DFT results

Formula & Space group & System & experiment & Theory & Result \\
\hline
SrAgGe & R32, No. 155 & - & - & r2SCAN meta-GGA & volume 24.7 Å³ per atom \\
Ba2NiOsO6 & Fm-3m & - & Ba2NiOsO6 (P-3m1): volume 13.36 Å³/atom (diffraction) & r²SCAN+U & volume 13.1 Å³ per atom \\
Ba2BiTaO6 & R-3 & - & - & r²SCAN+rVV10 & density 8.09 g/cm³; cohesive energy 6.08 eV/atom \\
AlSCl & P3m1, No. 156 & - & - & HSE06 hybrid DFT & calculated least direct gap 5.07 eV \\
LuCuGe & P6$_{3}$/mmc, No. 194 & non-spin-polarized & - & r2SCAN meta-GGA & density 9.60 g/cm³; cohesive energy 4.73 eV/atom; states at Fermi level 0.25 per eV per atom \\
potassium tetrafluoroborate & I$\bar{4}$, No. 82 & - & KBF4 (Pnma): formation enthalpy -1887 kJ/mol (single crystal, 298 K, reaction calorimetry) & r2SCAN meta-GGA & formation energy -3.22 eV per atom \\
TiNbAlB$_{6}$ & P$\bar{6}$m2, No. 187 & - & - & r2SCAN meta-GGA & volume 8.7 Å³ per atom \\
RbBeNbO$_{4}$ & P6$_{3}$, No. 173 & - & - & HSE06 hybrid DFT & calculated band gap 6.13 eV \\
ordered Ba$_{0.5}$Ca$_{0.5}$MnO$_{3}$ & C222$_{1}$, No. 20 & - & - & r²SCAN+U & magnetic moment 0.00 μB per atom \\
vanadium monoxide & P$\bar{6}$2m, No. 189 & - & - & r2SCAN meta-GGA & largest atomic moment 1.71 μB; magnetisation 0.00 T \\
K2LiInP2 & Ibam & - & - & r²SCAN+rVV10 & density 2.93 g/cm³; energy above competing phases 19 meV/atom; cohesive energy 2.85 eV/atom \\
BaP$_{2}$N$_{4}$ & Ima2, No. 46 & - & - & HSE06 hybrid DFT & calculated band gap 4.38 eV \\
orthorhombic perovskite strontium zirconate & Pnma, No. 62 & - & - & DFT (PBE) & magnetic moment 0.00 μB per atom \\
LiBPO$_{4}$F & Cc, No. 9 & - & - & HSE06 hybrid DFT & calculated least direct gap 8.69 eV \\
lithium metaborate & Pna2$_{1}$, No. 33 & - & LiBO2 (P21/c): volume 9.26 Å³/atom (diffraction) & DFT (PBE) & volume 7.4 Å³ per atom \\
AgHgOBr & P2$_{1}$/c, No. 14 & - & - & r²SCAN+rVV10 & magnetic moment 0.00 μB per atom \\
Li5MoAs3 & C2/m & - & - & r2SCAN meta-GGA & volume 18.1 Å³ per atom \\
Sr$_{2}$NiH$_{4}$ & Pnma, No. 62 & - & - & r2SCAN meta-GGA & formation energy -0.56 eV per atom \\
hexagonal BaTiO3 & P63/mmc & - & BaTiO3 (P4mm): formation enthalpy -1659.8 kJ/mol (298 K) & HSE06 hybrid DFT & formation energy -3.22 eV per atom \\
strontium digallide & P6/mmm, No. 191 & - & - & r2SCAN meta-GGA & bulk modulus 47 GPa \\
Ba$_{4}$LaSbTe$_{4}$ & R3m, No. 160 & - & - & r²SCAN+rVV10 & density 5.30 g/cm³; energy above competing phases 41 meV/atom; cohesive energy 4.55 eV/atom \\
NaEuAu$_{3}$P$_{2}$ & R$\bar{3}$m, No. 166 & - & - & r2SCAN meta-GGA & density 8.01 g/cm³; cohesive energy 3.48 eV/atom; states at Fermi level 0.16 per eV per atom \\
Cs$_{2}$TiVF$_{6}$ & C2/m, No. 12 & - & - & r²SCAN+U & density 4.23 g/cm³; energy above competing phases 105 meV/atom \\
lithium orthoborate & R3m, No. 160 & - & Li3BO3 (P21/c): volume 8.74 Å³/atom (diffraction) & DFT (PBE) & volume 9.1 Å³ per atom \\